Simulation summary

[HSE06+D3] monoclinic HgSbS2Br (C2/m, monoclinic): volume = 24 Å³ per atom
[r2SCAN+rVV10] GaBr2 (Pnna): volume = 31 Å³ per atom
[HSE06+D3] orthorhombic NaSrAs (Pnma, orthorhombic): volume = 25 Å³ per atom [lab value: NaSrAs (P-62m): volume 27.04 Å³/atom (diffraction)]
[r2SCAN] LiNbTe2 (P-3m1): volume = 24 Å³ per atom
[r2SCAN] cubic ZrOs (Pm-3m, cubic): volume = 18 Å³ per atom [lab value: volume 17.37 Å³/atom (diffraction)]
[r2SCAN] LaThB4C4 (P4/m): volume = 11 Å³ per atom
[r2SCAN+rVV10] CaB2O4 (C2): volume = 11 Å³ per atom [lab value: CaB2O4 (Pccn): volume 10.35 Å³/atom (diffraction)]
[r2SCAN+U] monoclinic CuNiO2 (C2/m, monoclinic): volume = 10 Å³ per atom
[r2SCAN] tetragonal Zr2TiSb (I-4, tetragonal): volume = 22 Å³ per atom
[PBEsol] orthorhombic Ir4ZnB3 (Pmmm, orthorhombic): volume = 12 Å³ per atom
[HSE06] orthorhombic K2ZnO2 (Ibam, orthorhombic): volume = 17 Å³ per atom
[r2SCAN] monoclinic AgC2O2 (C2/m, monoclinic): volume = 13 Å³ per atom
[r2SCAN] YP2O6F (Imma): volume = 16 Å³ per atom
[r2SCAN] NbRu (P4/mmm): volume = 16 Å³ per atom [lab value: volume 15.21 Å³/atom (diffraction)]
[PBE] orthorhombic Cu3Ge: volume = 13 Å³ per atom
[r2SCAN] tetragonal Na3AuN4 (P4/mmm, tetragonal): volume = 14 Å³ per atom
[r2SCAN+D4] rhombohedral LiICl2 (R-3m, rhombohedral): volume = 27 Å³ per atom
[r2SCAN+rVV10] Ta5VRu2 (I4/mmm): volume = 16 Å³ per atom
[r2SCAN+rVV10] ZnSiTe3 (C2221): volume = 31 Å³ per atom
[HSE06] nantokite (CuCl): volume = 20 Å³ per atom [lab value: volume 19.90 Å³/atom (diffraction)]
[r2SCAN] hexagonal CaPt2B (P6222, hexagonal): volume = 16 Å³ per atom
[HSE06] PbHf2O5 (Amm2): volume = 14 Å³ per atom
[r2SCAN+rVV10] tetragonal CuHgTaTe4 (I-4, tetragonal): volume = 32 Å³ per atom
[r2SCAN] Ag3TaTe4 (P-43m): volume = 34 Å³ per atom